First-principles data

With r2SCAN+rVV10, we obtain for the (10$\bar{1}$1) facet of rhombohedral Sr$_{3}$Pt$_{2}$ (space group #148) a γ$_{surf}$ of 0.68 J/m².
With DFT (r2SCAN), we obtain for tetragonal Zr$_{6}$Pd$_{2}$Hg (space group #139) a magnetization M of 0.00 μ_B/atom.
With r2SCAN+rVV10, we obtain for triclinic zinc iodide (ZnI$_{2}$) (space group #1) a bulk modulus K of 15 GPa.
Calculations on the (211) facet of tetragonal Ba$_{2}$FeTiO$_{6}$ (space group #139) with DFT (r2SCAN) yield a γ$_{surf}$ of 0.76 J/m².
Calculations on monoclinic Cu$_{2}$HgSiTe$_{2}$S$_{2}$ (space group #5) with derived from HSE06, and from the study of doping limits (r2SCAN, against HSE06's band edges) yield an energy difference between the n-type and p-type doping limits of 0.64 eV.
Calculations on Ti2Ru8AlSi5 (space group P4/mmm) with DFT (r2SCAN) yield an atomic volume of 12.8 Å^3/atom.
Calculations on the (112) facet of orthorhombic ZrMnAl (space group #63) with DFT (r2SCAN) yield a γ$_{surf}$ of 2.05 J/m².
Calculations on AgHg2BS4 (space group I-42m) with DFT (r2SCAN) yield a magnetization M of 0.00 μ_B/atom.
In the lab, In2Se3 (α) shows a band gap of 1.35 eV. Calculations on monoclinic indium(III) selenide (In$_{2}$Se$_{3}$) (space group #9) with hybrid DFT (HSE06) yield a calculated band-gap energy of 1.48 eV.
Calculations on the (10$\bar{1}$7) facet of rhombohedral Al$_{3}$Mo$_{8}$N$_{16}$ (space group #166) with DFT (r2SCAN) yield a γ$_{surf}$ of 2.27 J/m².
With DFT (PBEsol), we obtain for rhombohedral CeHf$_{6}$N$_{9}$ (space group #148) (remark: the magnetic order is undecided) a highest magnetic moment on any atom of 0.41 μB, a magnetization of 0.00 T, an absolute value of the spin polarization at E$_{F}$ of 0.00 % and a ferromagnetic stabilization energy relative to the lowest competing magnetic order of -1 meV per magnetic atom.
With hybrid DFT (HSE06), we obtain for hexagonal Ba$_{6}$Sc$_{2}$Ti$_{4}$O$_{17}$ (space group #194) a calculated band-gap energy of 4.28 eV.
With DFT (r2SCAN), we obtain for Ba7Si21N32 (space group Pm) a magnetization M of 0.00 μ_B/atom.
With DFT (r2SCAN), we obtain for a $\mathrm{Vac_{N}}$ (q = 0) center in monoclinic Na$_{5}$Ca$_{7}$Co$_{4}$N$_{12}$ (space group #5) (nitrogen chemical potential at its upper limit) an E$_{f}$ of 0.61 eV.
With DFT (r2SCAN), we obtain for TaPt10Cu4 (space group I4/m) a magnetization M of 0.00 μ_B/atom.
With RPBE, we obtain for the (010) facet of orthorhombic Sc$_{2}$Ni$_{2}$In (space group #65) a RPBE molecular adsorption energy of N$_{2}$ of -1.07 eV.
With hybrid DFT (HSE06), we obtain for n = 2 Ruddlesden–Popper Sr$_{3}$Ti$_{2}$O$_{7}$ a calculated smallest direct gap of 3.73 eV.
Calculations on cubic LaPaO$_{4}$ (space group #227) with hybrid DFT (HSE06) yield a calculated band-gap energy of 4.62 eV.
Calculations on monoclinic Sr$_{4}$SiTeSe (space group #9) with r2SCAN+rVV10 yield a formation energy from the elements of -1.41 eV/atom.
With DFT (PBEsol), we obtain for interstitial H in ReAlSi (space group I4mm) (remark: may include the filling of a band) a binding energy E$_{b}$ of one inserted H atom of -1.21 eV.
With r2SCAN+U, we obtain for Cs2TiCl4 (space group C2/c) a highest magnetic moment on any atom of 1.57 μB, a magnetization of 0.00 T and a ferromagnetic stabilization energy relative to the lowest competing magnetic order of -16 meV per magnetic atom.
With DFT (r2SCAN), we obtain for Sc12AlSe16 (space group P2/m) a calculated band-gap energy of 0.00 eV.
With DFT (r2SCAN), we obtain for tetragonal NaTa$_{6}$W$_{7}$Sb$_{2}$ (space group #123) a theoretical density of 15.01 g/cm3, a formation energy with respect to competing phases of 56 meV atom⁻¹, a cohesive energy of 6.98 eV/atom and a density of states at the Fermi level of 0.38 per eV per atom.
As measured, Ti3Al (P63/mmc) has a bulk modulus of 113 GPa. Calculations on Ti3Al (space group I4/mmm) with DFT (r2SCAN) yield a bulk modulus K of 111 GPa.